Calculated properties

formula  symmetry  case  functional  remark  theoretical VBM–CBM gap [eV]  lab value
rutile GeO2  #136  +2% isotropic strain within the (100) plane  RPBE  -  1.01  unstrained GeO2 (rutile, P42/mnm): band gap = 4.68 eV (10 K, optical absorption)
HfZrGe2O8  #119  -  DFT (PBE)  -  4.36  -
Cd2HgTe3  #119  -1.6% isotropic strain within the (001) plane  HSE06@PBE  doubtful: the k-mesh, or the interpolation on it, may be too coarse  0.92  -
Cu7Al2Ga2  #187  uniaxial [1-100] strain of +3%  DFT (PBE)  -  0.00  -